Computed values

crystal; space group; functional; result; observed
MnSn(BO₃)₂; R-3, rhombohedral; r2SCAN+U; "largest atom-resolved magnetic moment 4.33 Bohr magnetons; magnetization 0.00 T; energy of the lowest non-ferromagnetic order relative to the ferromagnetic state -1 meV per magnetic atom"; saturation moment per atom 0.502 μB (powder, in a saturating field, 1.8 K, saturation magnetization in fields up to 14 T)
LaGeSbO₆; P312, trigonal; r2SCAN meta-GGA; "shear modulus G 64 GPa; elastic modulus (E) 169 GPa"; -